DFT results

When unstrained Ni1 Sb1 Y1 (F-43m) is measured, the volume is 20.96 Å³/atom (diffraction). With LDA, we obtain for Ni1 Sb1 Y1 (F-43m) ((001) biaxial strain, ε = -3.6%) a V/N of 18.9 Å³ per atom.
Calculations on ordered HgSi0.25Ge0.75 (R3m) with MS0 yield a computed energy gap of 0.00 eV.
With LDA, we obtain for Bi1 K1 Nb2 O6 (P4mm) (remark: doubtful: it includes the strain energy of another functional's geometry) an E_f of -2.47 eV/atom.
Calculations on Ba1 S3 Sr2 (Immm) with r²SCAN yield a CBM effective mass of 0.51 mₑ.
With PBEsol, we obtain for Ge1 O4 Ti1 (I-4m2) (superlattice, 1/1 stacking) a V/N of 11.1 Å³ per atom.
Measurements on VB (Cmcm) find a band gap of 0 eV (metallic, no gap). Calculations on VB (vanadium monoboride) (I41/amd) with PBEsol yield a computed energy gap of 0.00 eV.
With optPBE-vdW, we obtain for Cu1 Ru1 (Amm2) an E_f of 0.25 eV/atom.
With rVV10, we obtain for I2 Pb2 Te1 (R-3m) (remark: without LO-TO splitting) a top zone-centre optical mode of 112 cm-1.
Calculations on NiGa2S4 (nickel gallium sulfide) (C2/m) with optB86b-vdW yield a largest single-site spin moment (m_max) of 1.135 Bohr magnetons.
Calculations on MgCd2HgTe4 (P-42m) (at 4 GPa) with SG4 yield a V/N of 31.3 Å³ per atom.
With HSE06, we obtain for Co1 Mo3 Rh2 (P-6m2) (remark: doubtful: the run may have ended in a false, metastable or unconverged electronic or spin state) a lowest ω_opt(Γ) (< 0 if imaginary) of -437.2 cm-1.
Calculations on Mg1 Pt6 Sn1 (P4/mmm) with HSE06 (remark: without LO-TO splitting) yield a top zone-centre optical mode of 292 cm-1.
With MACE-MPA-0 (machine-learned potential), we obtain for ordered Sn0.125Ge0.875 (P-4m2) a V/N of 24.7 Å³ per atom.
With r²SCAN, we obtain for S1 Se4 Sn1 Zn4 (R3m) a V/N of 19.8 Å³ per atom.
With PET-OMat-S (machine-learned potential), we obtain for Ag1 Cu1 Y1 (Cmcm) an E_f of -0.26 eV/atom.
Calculations on Bi1 O6 P1 Sr1 (P312) with r²SCAN yield a V/N of 13.4 Å³ per atom.
Calculations on Bi1 P1 Sc2 (P63/mmc) ((11-20) biaxial strain, ε = +1.5%) with r²SCAN yield a V/N of 22.9 Å³ per atom.
Calculations on RbCs2TeH (P4/mmm) with LMBJ yield a directionally averaged hole effective mass (harmonic mean) of 0.919 mₑ.
Calculations on Al4 As3 In3 P4 (R3m) (external pressure of 4 GPa) with optB88-vdW yield a V/N of 23.0 Å³ per atom.
With MACE-MPA-0+D3(BJ) (machine-learned potential), we obtain for ordered InSe0.25S0.75 (Cm) (remark: without LO-TO splitting) a top zone-centre optical mode of 297 cm-1.
With PBEsol, we obtain for ordered Zn2Se0.5S0.5Po (I-4) (+1% [110] uniaxial strain) (remark: without LO-TO splitting) a top zone-centre optical mode of 284 cm-1.
With PBEsol, we obtain for HgZn3S2Te2 (R3m) a V/N of 24.8 Å³ per atom.
With CHGNet 0.3.0 (machine-learned potential), we obtain for A15 V3Pt (Pm-3n) (+0.75% uniaxial strain along [110]) (remark: without LO-TO splitting) a top zone-centre optical mode of 171 cm-1.
With PBEsol, we obtain for AgGa2AsSe2 (I-4m2) a C44 of 27.91 GPa, a Poisson's ratio (Voigt–Reuss–Hill average) of 0.331, an aggregate compressional wave velocity VP of 4.101 km s⁻¹, a S-wave velocity of the polycrystalline material of 2.061 km s⁻¹ and a Debye temperature ΘD from the average sound velocity of 239.1 K.